Computed values

layered hexagonal (held flat) Al0.67Sc0.33N with La on 16.7% of the cation sites, clamped to the wurtzite phase's (0001) plane at 0% biaxial strain, one quasi-random Al24Sc16La8N48 cell by r2SCAN+rVV10 (remark: not checked against measurements) -> a-axis lattice parameter 3.417 Å, lattice parameter c 4.854 Å
halite-type Ga0.75Sc0.25N with gadolinium replacing 16.7% of the host cations, fully relaxed, single Ga28Sc12Gd8N48 SQS by r2SCAN+rVV10 (remark: not checked against measurements) -> a-axis lattice parameter 4.496 Å
zinc blende ZnO with Cd on 16.7% of the cation sites, stress-free, one quasi-random Zn40Cd8O48 cell by r2SCAN (remark: not checked against measurements) -> a-axis lattice parameter 4.634 Å
random zinc-blende Ga0.25In0.75As alloy by r2SCAN -> a-axis lattice constant 5.997 Å, mean As-Ga bond length 2.485 Å, mean As-In bond length 2.637 Å
wurtzite-type AlN with boron substituted on 8.33% and lutetium on 8.33% of the cation sites, fully relaxed, single Al40B4Lu4N48 SQS by LDA (remark: not checked against measurements) -> a-axis lattice parameter 3.101 Å, lattice parameter c 4.913 Å
polar orthorhombic (Pca21) HfO2 with N on 3.12% of the anion sites and compensating vacancies on 1.56% of the O sites, (111) film at -2% biaxial strain, Hf32O61N2 cell by LDA (remark: not checked against measurements) -> a-axis lattice parameter 5.143 Å, b 4.944 Å, lattice parameter c 4.987 Å
halite-type ZnO with beryllium replacing 8.33% of the host cations, fully relaxed, single Zn44Be4O48 SQS by r2SCAN (remark: not checked against measurements) -> a-axis lattice parameter 4.261 Å
wz-ZnO with a cation-site Ca concentration of 25%, (0001) film, -3% epitaxial strain, one Zn36Ca12O48 SQS supercell by r2SCAN+rVV10 (remark: not checked against measurements) -> a-axis lattice parameter 3.269 Å, lattice parameter c 5.419 Å
Zr5Al4 (P63/mcm) by r2SCAN -> a-axis length 8.443 Å, c 5.794 Å [measured: a = 8.431, c = 5.775 Å (hexagonal Ti5Ga4-type, 300 K, powder XRD)]
Pca21-phase ZrO2 doped with 6.25% Gd and 3.12% Ge (cation-site basis) and containing 1.56% compensating O vacancies (O-site basis), fully relaxed, single Zr29Gd2GeO63 SQS by PBEsol (remark: not checked against measurements) -> a-axis lattice parameter 5.258 Å, b 5.075 Å, lattice parameter c 5.100 Å
wurtzite-type GaN with calcium substituted on 33.3% and tantalum on 16.7% of the cation sites, fully relaxed, single Ga24Ca16Ta8N48 SQS by PBEsol (remark: not checked against measurements) -> a-axis lattice parameter 3.461 Å, lattice parameter c 5.329 Å
random bcc Mo0.833Re0.167 alloy by r2SCAN -> a-axis lattice constant 3.141 Å, Mo-Mo bond length (average) 2.720 Å, mean Mo-Re bond length 2.719 Å, Re-Re bond length (average) 2.730 Å
wurtzite AlN with B on 4.17% of the cation sites and Lu on 4.17% of the cation sites, stress-free, one quasi-random Al44B2Lu2N48 cell by r2SCAN (remark: not checked against measurements) -> a-axis lattice parameter 3.110 Å, lattice parameter c 4.975 Å
wurtzite-type GaN with magnesium substituted on 16.7% and titanium on 16.7% of the cation sites, (0001) film, -2% epitaxial strain, one Ga32Mg8Ti8N48 SQS supercell by PBEsol (remark: not checked against measurements) -> a-axis lattice parameter 3.168 Å, lattice parameter c 5.262 Å
wurtzite AlN with silicon substituted on 6.25% of cation sites and a compensating cation-vacancy concentration of 2.08% of cation sites, (0001) film, -1% epitaxial strain, one Al44Si3N48 SQS supercell by r2SCAN (remark: not checked against measurements) -> a-axis lattice parameter 3.067 Å, lattice parameter c 4.999 Å
wurtzite-type AlN with indium substituted on 12.5% and lanthanum on 12.5% of the cation sites, fully relaxed, single Al36In6La6N48 SQS by PBEsol (remark: not checked against measurements) -> a-axis lattice parameter 3.265 Å, lattice parameter c 5.214 Å